First-principles data

1. Si: the Si(001) surface with 1 Hf, 1 N and 1 H added, and 1 Si removed, structure 9f955c: our DFT code (PBEsol) E_rel (start = 0) -0.48 eV
2. monoclinic cadmium aluminum sulfide (CdAl2S4) (space group P21, #4): DFT-HSE06 calculated min. direct gap 3.39 eV; vs measured: CdAl2S4 (I-4): band gap = 3.94 eV (single crystal, 85 K, transmittance and reflectance)
3. β-gallium oxide hydroxide: r²SCAN, of the electrons alone, at long wavelengths refraction index 1.909, n_max − n_min 0.014; vs measured: GaO(OH) (orthorhombic, Pnma): refractive index = 1.84
4. trigonal SiB3CP3 (space group P3m1, #156), (11-20) surface: DFT-r2SCAN surface energy per unit area 2.03 J/m2
5. K2Be3S4 (space group P-4m2), P on S's site: the study of a defect (r²SCAN+rVV10, against HSE06's band edges, with one trapped carrier's self-interaction removed) defect formation energy at mid-gap under the most favorable growth conditions 0.74 eV
6. Ra2Sc2O5 (space group Pbam): DFT-r2SCAN net magnetic moment μ 0.00 μ_B/atom
7. CuGaSe2 grown in a hydrogen ambient (10^0 bar, 950 °C, anion share 1, Cu share 1) with Be at a doping level of 10^20.2 cm⁻³ and given a post-growth anneal at 600 °C: HSE (33% exact exchange) defect energies in mass action (remark: in holes, at the solubility limit) log10 of the doping limit in cm⁻³ 20.20
8. hexagonal Lu5Pt3 (space group P63/mcm, #193): DFT-r2SCAN cell volume per atom 22.1 Å³/atom
9. B19 WIr (space group Pmma, #51), (101) surface: DFT-PBE surface energy per unit area 3.24 J/m2
10. rhombohedral NaNbN2 (space group R-3m, #166): DFT-r2SCAN ΔE_f -0.99 eV per atom
11. RhMg (B2) system at a degree of Mg richness of 0: PBE surface energies in the Wulff construction contribution of {100} facets to the total surface area 97.6 %
12. B11 ZrAg (space group P4/nmm): DFT-PBE density 8.15 g/cm3, signed distance to the hull of all other phases (positive above) -39 meV atom⁻¹, cohesive energy of the solid 4.50 eV per atom, density of states at the Fermi level 0.59 per eV per atom
13. SrBe2N2 (space group I4/mcm), neutral N vacancy, N-rich: DFT-r2SCAN E_form 4.95 eV
14. hexagonal LiBaBi (space group P63/mmc, #194): r²SCAN+rVV10 cell volume per atom 33.0 Å³/atom
15. cubic NaScO2 (space group Fd-3m, #227): DFT-r2SCAN self-trapping energy E_ST of a hole 0.55 eV, self-trapped hole (STH) level above E_v 1.71 eV
16. tetragonal UAu2Sn (space group I4/mmm, #139): DFT-r2SCAN net magnetic moment μ 0.00 μ_B/atom
17. dolomite-type BaSn(BO3)2: DFT-HSE06 calculated bandgap 5.72 eV
18. trigonal LaGeSbO6 (space group P312, #149): DFT-r2SCAN density 5.97 g/cm3, signed distance to the hull of all other phases (positive above) -37 meV atom⁻¹, cohesive energy of the solid 5.41 eV per atom
19. Ge displaced from its lattice site in AlP at −1% strain: VASP (LDA) displacement threshold energy 10.8 eV, E_FP 6.59 eV, activation energy for return 0.860 eV, defect-pair relaxation volume -0.781 Å³
20. o-zirconium ruthenium phosphide, (210) surface: learned potential, on a structure that it relaxed and DFT didn't MLIP adsorption energy E_ads of H at the MLIP-relaxed geometry -0.87 eV, MLIP adsorption energy E_ads of N at the MLIP-relaxed geometry -0.58 eV, adsorption energy of H relative to that of N from a machine-learned potential (structures relaxed with the same potential) -0.29 eV
21. H-Si-NH-Si-OCH3 dimer configuration subjected to a strain of −1%: VASP (PBE, half hole) shift of the oxygen 1s core level 0.15 eV, 2p core-level shift (CLS) of the left silicon atom 0.86 eV
22. rhombohedral zinc thioindate, compare: structure: LDA against the same structure LDA energy relative to the lower-energy structure reported for its trial 66 meV atom⁻¹
23. +2% strained surface of H3CO–Si–O–Si(CH2)–NH2 dimers: DFT-PBE strain and crowding energy E_strain+crowding 0.82 eV per dimer
24. tetragonal Li4UO5 (space group I4/m, #87): r²SCAN+rVV10 cell volume per atom 9.8 Å³/atom